Debye temperature, by material and method

Mg2NiH4 (C2/c): experiment: 520 K (Ni-site Debye temperature only, from gamma-ray scattering, nuclear resonant photon scattering) | calculated: DFT (r2SCAN) 594 K
In4Se3 (Pnnm): experiment: 198 K (from elastic constants, ultrasonic pulse-echo) | calculated: hybrid DFT (HSE06) 175 K; PBE0 177 K; DFT-PBE 166 K; BEEF-vdW 165 K; r2SCAN0 185 K
CrB-type ZrNi: experiment: 270 K (CrB type) | calculated: DFT (r2SCAN) 293 K; r2SCAN+rVV10 294 K; hybrid DFT (HSE06) 293 K; DFT-PBEsol 285.2 K; DFT (LDA) 291 K
filled skutterudite LaFe4Sb12: experiment: 315 K (skutterudite, 298 K, from elastic constants, 99% dense) | calculated: DFT-PBEsol 324 K; DFT (LDA) 327 K; RPBE 306 K; revPBE 308 K; DFT (r2SCAN) 325 K
MgAl2O4 spinel: experiment: 879 K (spinel, 298 K, from elastic constants, from room-temperature elastic data); 862 K (spinel, single crystal, 298 K, from elastic constants, natural, ordered); 863 K (298 K, from elastic constants) | calculated: PBE0 857 K; DFT (LDA) 829 K; DFT (r2SCAN) 848 K; DFT-PBE 809 K; DFT-PBEsol 823.5 K
LuCu4Au (F-43m): experiment: 265 K (polycrystal, calorimetric, relaxation calorimetry) | calculated: MACE-MPA-0 (machine-learned potential) 270.1 K; DFT-PBEsol 277.5 K
Pd3Ag2S (P4132): experiment: 230 K (single crystal, calorimetric, T^3 term of low-temperature heat capacity in 1 T) | calculated: PET-OMAD-S (machine-learned potential) 236.6 K; DFT (r2SCAN) 207 K
full-Heusler Ni2HfSn (Fm-3m): experiment: 280 K (Heusler) | calculated: DFT-PBEsol 297.6 K; DFT (LDA) 294 K; hybrid DFT (HSE06) 316.2 K; DFT-PBE 274 K; OFR2 287 K